First-principles data

Within HSE06 hybrid DFT, a TaNi5(100) slab (space group Cmmm) (7.2 Å film) is found to have a DOS near EF (about ±0.2 eV) of 0.416 states/eV per atom.
Within r2SCAN meta-GGA, a RbTlS(110) slab (space group C2/m) (12.6 Å film) is found to have a calculated direct band gap of 1.713 eV.
Within PET-OMat-S (machine-learned potential), the (010) surface of ScIn2N3 (space group Immm) (9.3 Å film) is found to have a surface formation energy of 0.74 J m⁻².
Within MACE-MPA-0 (machine-learned potential), a neutral C interstitial in PtCu3Zn4 (space group Pmma) (32-atom cell, from the pure elements) is found to have a formation energy E_f of 2.93 eV.
Mg2CdN2 (space group I4/mmm) was studied in vdW-DF3-opt1, where its DOS near EF (about ±0.2 eV) equals 0.212 states/eV per atom.
Experimentally, undoped AgCd2GaS4 (Pmn21) has a band gap of 2.28 eV (single crystal, 297 K, optical absorption edge). Within PBE0, Ti substituting for Ga in AgCd2GaS4 (space group Pmn21) (1 in 4) is found to have a calculated maximum gap around the Fermi energy of 2.242 eV, a calculated HOMO-LUMO gap of 2.242 eV, a total magnetization of the cell of 1 μB and a maximum atom-resolved spin moment of 0.833 μB.
The (111) surface of Ti3Ga (space group Pm-3m) (9.2 Å film) was studied in DFT-LDA, where its WF equals 4.49 eV.
Within SCAN, Ge3Se2S (space group Amm2) is found to have a calculated Eg of 0.00 eV.
ThSi2-type yttrium disilicide was studied in HSE06 hybrid DFT, where its DOS near EF (about ±0.4 eV) equals 0.329 states/eV per atom.
Within DFT (PBEsol), a Ti3RuPd4(110) slab (space group P4/mmm) (11.2 Å film) is found to have a WF of 4.51 eV.
a Mn5Ir(10-10) slab (space group P-62m) (15.1 Å film) was studied in DFT-LDA, where its WF equals 4.24 eV.
Within DFT-LDA, neutral antisite Ru on the Al sublattice (8-fold site) in Ru2CoAl3 (space group P4/nmm) (24-atom cell) is found to have a DOS near EF (about ±0.4 eV) of 0.674 states/eV per atom, a near-EF spin polarization of -0.23 % and a maximum atom-resolved spin moment of 0.547 μB.
Within PBEsol+U, Hf substituting for Ta in TaO2F (space group Imma) (1 in 8) (remark: doubtful) is found to have a total magnetization of the cell of 0.325 μB and a maximum atom-resolved spin moment of 0.035 μB.
Rb2ScAlF4Cl4 (space group I4/mmm) was studied in r2SCAN meta-GGA, where its orientationally averaged effective hole mass (harmonic average) equals 1.679 m_e, its Hill-averaged shear modulus GH equals 29.82 GPa, its VRH-averaged elastic modulus E equals 74.97 GPa, its enthalpy of mixing ΔH_mix from the P4/mmm end members RbScF2Cl2 and RbAlF2Cl2 equals -14.36 meV atom⁻¹, its Hill-averaged Poisson ratio equals 0.257 and its longitudinal wave velocity of the polycrystalline aggregate equals 5.492 km/s.
A neutral Sn interstitial in ZrTiSnS6 (space group P3m1) (36-atom cell) was studied in HSE06+D3(BJ), where its calculated maximum gap around the Fermi energy equals 0.709 eV and its calculated HOMO-LUMO gap equals 0.000 eV.
An Al dopant on a Co site in fct CoPt (1 in 16) was studied in HSE06 hybrid DFT (remark: doubtful: the cell isn't fully relaxed), where its DOS near EF (about ±0.4 eV) equals 0.270 states/eV per atom, its near-EF spin polarization equals -30.14 %, its total magnetization of the cell equals 39.13 μB and its maximum atom-resolved spin moment equals 2.506 μB.